r²SCAN+rVV10 gives eta-Ni2Ti4O a single-crystal elastic constant C33 of 310 GPa, a single-crystal elastic constant C44 of 104 GPa and a single-crystal elastic constant C66 of 104 GPa.
PBE0 predicts that SmCrO3 (space group Pnma) (remark: 4f levels left out) has a theoretical bandgap of 5.2 eV.
HSE06 gives rutile titanium(IV) oxide a high-frequency dielectric constant of 6.01. Experimentally, it has an electronic permittivity of 7.37 (rutile, weighted mean over directions).
revPBE+D3 gives zircon gadolinium orthovanadate a local spin moment on Gd of 6.82 μB.
HSEsol predicts that In5RhCe (space group P4/mmm, #123) has a volume per atom of 23 Å³ per atom.
PBEsol predicts that CoBaF4 (space group Cmc21, #36) has an enthalpy of formation of -2.8 eV atom⁻¹.
optB88-vdW gives calcium aluminum silicon nitride (CaAlSiN3) (space group Cc, #9) a theoretical bandgap of 3.4 eV. Experimentally, CaAlSiN3 (Cmc21) has an optical gap of 5.3 eV (powder, absorption edge, approximate, diffuse reflection).
PBEsol predicts that stibnite-type bismuth sulphide has a theoretical direct gap Eg^dir of 1.26 eV. Experimentally, Bi2S3 (Pnma) has a smallest direct gap of 1.7 eV (electrodeposited film).
LDA predicts that cubic gadolinium sesquioxide has a local spin moment on Gd of 6.76 μB.
HSE06+D3 gives Sr3Ga3TaSi2O14 (space group P321) a volume per atom of 13 Å³ per atom. When Sr3Ga3TaSi2O14 (P321) is measured, the volume is 13.15 Å³/atom (diffraction).
LAK predicts that protonated trititanate (Ti3O5(OH)2) (space group C2/m, #12) has an enthalpy of formation of -2.7 eV atom⁻¹.
optB88-vdW predicts that naquite (iron monosilicide) (remark: without LO-TO splitting) has a top zone-centre optical mode of 458 1/cm. Experiment gives FeSi (P213) a highest zone-centre phonon of 436 cm⁻¹ (cubic B20, Raman scattering).